DFT results

When Sc2SnSe4 (R-3m) is calculated with r²SCAN+rVV10, the mean atomic volume is 25 Å³/atom. We ran r2SCAN on TaNbC2 (R-3m) and found that its E_form is -0.7 eV/atom. We ran r2SCAN on the HgZn2Te3(110) surface (Cmc21) and found that its ionization potential is 5.4 eV. We ran r²SCAN+rVV10 on Mg3P8Te3 (P21/m) and found that its magnetic moment per atom is 0.0 μ_B/atom. We ran r2SCAN on BeZrN2 (I-42d) and found that its E_form is -1.2 eV/atom. When ScSe (P63/mmc) is calculated with r2SCAN, the shear modulus G is 49 GPa and the elastic modulus is 124 GPa. When Zn2SiS2 (Imm2) is calculated with r2SCAN, the shear modulus G is 40 GPa and the elastic modulus is 104 GPa. When WRe8C (P-6m2) is calculated with r2SCAN, the mean atomic volume is 14 Å³/atom. We ran r²SCAN+U on Na4NiO3 (P21/c) and found that its E_form is -1.3 eV/atom. When the BaLaNb2O3N3(010) surface (Pmc21) is calculated with r2SCAN, the surface formation energy is 1.3 J/m^2. When Rh4ZnAl3 (Im-3m) (spin-orbit: if heavy) is calculated with phonons alone in r²SCAN, at 300 K, the r2SCAN electron-phonon resistivity at 300 K, SOC-corrected where applicable is 3.78 μΩ cm and the r2SCAN electron mean free path at 300 K, including any spin-orbit correction is 57.7 nm. When SbSiTe3 (R-3) is calculated with DD-r²SCANH with spin-orbit coupling, the computed band gap is 0.7 eV. When it is measured, the band gap is 0.6 eV (powder, optical absorption edge). When the ZnBe5Te6(11-20) surface (P3m1) is calculated with r2SCAN, the ionization potential is 5.5 eV. We ran r2SCAN on the Ni3PdSi4(111) surface (Pm) (NM calculation) and found that its surface formation energy is 1.6 J/m^2. When Ag2SeO3 (P21/c) is calculated with r2SCAN, the electronic part of the relative permittivity at the r²SCAN level is 4.70. When Ba4Fe4O11 (I4/mmm) is calculated with r2SCAN, the shear modulus G is 59 GPa and the elastic modulus is 153 GPa. We ran r2SCAN on Na2PdSn (F-43m) and found that its computed band gap is 0.0 eV. When Ga5As5H5IBr4 (Pmn21) is calculated with an independent-particle absorption spectrum (r²SCAN+rVV10, shifted to HSE06's gap), the computed energy of the absorption threshold above the fundamental gap is 0.03 eV, the refractive-index anisotropy at 589 nm is 0.314 and the refractive index at a wavelength of 589 nm is 2.45. We ran r²SCAN+rVV10 on AlGeTe (R-3m) and found that its bulk modulus B_0 is 32 GPa. When NbP2 (C2/m) is calculated with PBEsol, the shear modulus G is 110 GPa and the elastic modulus is 271 GPa. We ran r²SCAN+U on MgV3O6 (P1) and found that its shear modulus G is 63 GPa and its elastic modulus is 158 GPa. When InAlSe3 (Cmc21) is calculated with an optimally tuned hybrid with spin-orbit coupling, the computed band gap is 2.1 eV. We ran r²SCAN, Reuss's bound at 300 K on NbBO4 (I41/amd) and found that its r2SCAN Reuss-averaged bulk modulus at 300 K is 262.0 GPa. We ran Boltzmann equation in PET-MAD, on a structure that the potential relaxed and DFT didn't on ZnGa2GeN4 (Pmn21) (temperature: 300) and found that its mean LTC at 300 K (phonon Boltzmann equation, machine-learned force field) is 92.25 W/m-K, its lattice thermal conductivity along the most conductive direction at 300 K from the Boltzmann transport equation with a machine-learned potential is 95.58 W/m-K, its lattice thermal conductivity along the least conductive direction at 300 K (BTE, machine-learned potential) is 89.96 W/m-K, its anisotropy factor κ_lat(max)/κ_lat(min) at T = 300 K from the BTE with MLIP force constants is 1.06, its directionally averaged lattice thermal conductivity κ_L of the isotopically pure crystal at 300 K from the phonon BTE with an ML potential is 101.08 W/m-K and its MLIP-predicted mean relative line width of the phonon modes at 300 K from the Peierls-Boltzmann equation is 0.45 %. When CaZrTiN3 (P3m1) is calculated with r²SCAN+rVV10, the principal plasma energy ratio ħω_p,mid/ħω_p,max is 1, the solar absorptance of a flat surface is 60 %, the visible light transmission (VLT) at 10 nm film thickness is 64 %, the plasmonic FOM (−Re ε/Im ε) at 1550 nm is 0.05, the reflectivity at 1550 nm is 70 % and the absolute reflectance anisotropy between polarizations at 1550 nm is 9 points. We ran r2SCAN on K4Bi2O (I4/mmm) and found that its absolute reflectance anisotropy between polarizations at 633 nm is 68 points. When the (101) surface of Cs6CdGeSb4 (P21/m) is calculated with r2SCAN, the surface formation energy is 0.1 J/m^2. We ran r²SCAN+rVV10 on K3LiMg2Ge2O8 (Pca21) and found that its magnetic moment per atom is 0.0 μ_B/atom. We ran r²SCAN+rVV10 on triclinic IrTe2 (P-1) and found that its ρ is 10.17 g cm⁻³, its E_compound − E_competing phases is 32 meV/atom, its cohesive energy per atom is 4.51 eV/atom and its electronic DOS g(E_F) is 0.29 per eV per atom. Experimentally, IrTe2 (P-3m1) has a density of 10.3 g/cm³ (X-ray density). We ran r²SCAN+rVV10 on InAsSe3 (Pnma) and found that its E_form is -0.3 eV/atom. When Fe2VSi (Fm-3m) (double counting: fixed, bands: r2scan, kelvin: 600) is calculated with r²SCAN+DMFT at 600 K with a fixed double counting, paramagnetic, with an assumed rate for phonons (remark: with mostly assumed scattering), the ρ_DMFT(600 K) is 113 μΩ cm. When the (014) surface of GaGe2Si2As (P212121) is calculated with r2SCAN, the surface formation energy is 1.0 J/m^2.